First-principles data

DFT-PBEsol run on tetragonal TaRh (space group P4/mmm, tetragonal) finished: unit cell dimension a = 2.834 Å, cell parameter along the c axis = 3.826 Å, mass density = 15.34 g/cm3, mean nearest-neighbor separation = 2.771 Å, minimum Rh–neighbor distance d_min = 2.771 Å
PBEsol+U run on tetragonal Cu2Se (copper(I) selenide) (space group P43212, tetragonal) finished: V/N = 16.0 Å^3/atom [experimental value: Cu2Se (F-43m): volume = 16.60 Å³/atom (diffraction)]
DFT (r2SCAN) run on monoclinic NaAgFeBr4 (space group P2/m, monoclinic) finished: highest zone-center phonon frequency of the computed cell = 194.3 cm⁻¹, maximum atom-resolved spin moment = 3.629 Bohr magnetons, mixing energy relative to Ag2FeBr4 and Na2FeBr4 in the Cmmm structure = 5.178 meV per atom
hybrid DFT (HSE06) run on orthorhombic WCu3 (space group Pmm2, orthorhombic) finished: computed energy gap = 0.00 eV
MS2 run on NiPdIn4 (space group P4/mmm) finished: mixing energy relative to PdIn2 and NiIn2 in the Fm-3m structure = 2.985 meV per atom
DFT (r2SCAN) run on tetragonal TaSi2C3 (space group I-4m2, tetragonal) finished: ρ(300 K) = 84.2 μΩ·cm
hybrid DFT (HSE06) run on cubic Mn7Pd (space group Im-3m, cubic) finished: electronic DOS in a window of about ±0.2 eV centered on the Fermi energy = 0.461 states/eV per atom, DOS spin polarization near EF = -53.76 %, arithmetic mean of the Voigt and Reuss shear moduli = 42.03 GPa, modulus of elasticity (Hill average) = 105.4 GPa, elastic modulus C11 = 94.35 GPa, elastic modulus C12 = 59.98 GPa
DFT (r2SCAN) run on orthorhombic BaCu2GeSe4 (space group I222, orthorhombic), (001) plane strained biaxially by -1.5% finished: computed energy gap = 0.34 eV [experimental value: unstrained BaCu2GeSe4 (trigonal, P31): band gap = 1.88 eV (single crystal)]
optB88-vdW run on tetragonal Sr2Si3Al5 (space group P-4m2, tetragonal), constrained to the Sr2Ga3Al5 lattice (remark: doubtful) finished: electronic DOS in a window of about ±0.2 eV centered on the Fermi energy = 0.385 states/eV per atom
DFT-PBEsol run on K2LiAlH6 (space group Fm-3m), at 1.5 GPa finished: computed minimum direct band gap = 3.039 eV
DFT (r2SCAN) run on monoclinic Sc5InN6 (space group P2/m, monoclinic) finished: average nearest-neighbor distance at the 6-coordinate In site = 2.310 Å
CHGNet 0.3.0 (machine-learned potential) run on orthorhombic VGa (space group Cmcm, orthorhombic), (001) plane strained biaxially by -1.5% (remark: without LO-TO splitting) finished: ω_max(Γ) = 252 cm⁻¹
GW (G0W0@r²SCAN) run on tetragonal KYF4 (potassium yttrium tetrafluoride) (space group P4/mmm, tetragonal) finished: computed energy gap = 10.16 eV
DFT-PBEsol run on Cd3Zn2STe4 (space group Cm), -3.6% biaxial strain in the (010) plane, other dimensions held (remark: without LO-TO splitting) finished: ω_max(Γ) = 320 cm⁻¹
EV93 run on BaSrGa4O8 (space group P-31m) finished: ε∞ (isotropic average) = 3.290, static refractive index n(0) averaged over directions = 1.814, birefringence (ne − no) = -0.067
DFT-PBEsol run on V2MoRuN2 (space group C2) (remark: doubtful: it relaxed to a cell whose proportions differ from the given one's by over 8%) finished: V/N = 10.9 Å^3/atom
DFT (r2SCAN) run on orthorhombic LaAlS2 (space group Pmn21, orthorhombic) finished: V/N = 21.9 Å^3/atom
GAM run on trigonal MgLaNi2Si2 (space group P-3m1, trigonal) finished: computed energy gap = 0.00 eV
DFT (LDA) run on CuAu-ordered copper indium sulfide, (001) plane strained biaxially by -0.5% finished: V/N = 20.3 Å^3/atom [experimental value: unstrained CuInS2 (I-42d): volume = 21.22 Å³/atom (diffraction)]
revPBE0 run on hexagonal RbLiTe (space group P-6m2, hexagonal) finished: computed energy gap = 3.66 eV
rev-vdW-DF2 run on triclinic HfTa4Mo (space group P-1, triclinic) finished: computed energy gap = 0.00 eV
DFT (r2SCAN) run on Rh2CdHg3 (space group Cmmm) finished: V/N = 18.0 Å^3/atom
r²SCAN+D3(BJ) run on 1T-hafnium diselenide, -1.6% uniaxial deformation along [11-20] (remark: without LO-TO splitting) finished: ω_max(Γ) = 226 cm⁻¹
DFT (r2SCAN) run on tetragonal LiAg3I4 (space group I-42m, tetragonal) finished: V/N = 34.8 Å^3/atom
hybrid DFT (HSE06) run on orthorhombic Sc2InN3 (space group Immm, orthorhombic) finished: computed energy gap = 2.26 eV
DFT-PBEsol run on monoclinic Mg3CdHg2S6 (space group C2/m, monoclinic) finished: static εr = 8.8
DFT-PBEsol run on cubic KNa2Sb (space group Fm-3m, cubic), (001) plane strained biaxially by +1.6% finished: mass density = 2.969 g/cm3, mean nearest-neighbor separation = 3.350 Å, smallest first-neighbour distance of sodium = 3.350 Å, longest Na–X distance (X = first-shell neighbor) = 3.350 Å, (001) out-of-plane strain = -1.302 %
rVV10 run on monoclinic ZrMoS4 (space group Pm, monoclinic), ε_biax = +3% in the (001) plane, all other strains zero finished: minimum optical phonon frequency ω_min at the Γ point (imaginary modes negative) = 96.06 cm⁻¹
DFT-PBEsol run on TaPt2Al (space group P4/mmm) finished: V/N = 15.1 Å^3/atom
hybrid DFT (HSE06) run on cubic KLaSi2O6 (space group Fm-3m, cubic) finished: computed minimum direct band gap = 4.836 eV
PET-OMAD-S (machine-learned potential) run on tetragonal ZrGaZn2 (space group I4/mmm, tetragonal), constrained to the ZrGaAl2 lattice finished: minimum optical phonon frequency ω_min at the Γ point (imaginary modes negative) = -33.07 cm⁻¹
PBEsol+U+SOC run on monoclinic Gd3RbTl2S6 (space group C2/m, monoclinic) (remark: doubtful: it includes the strain energy of another functional's geometry) finished: mixing energy relative to GdTlS2 and GdRbS2 in the R-3m structure = -2.670 meV per atom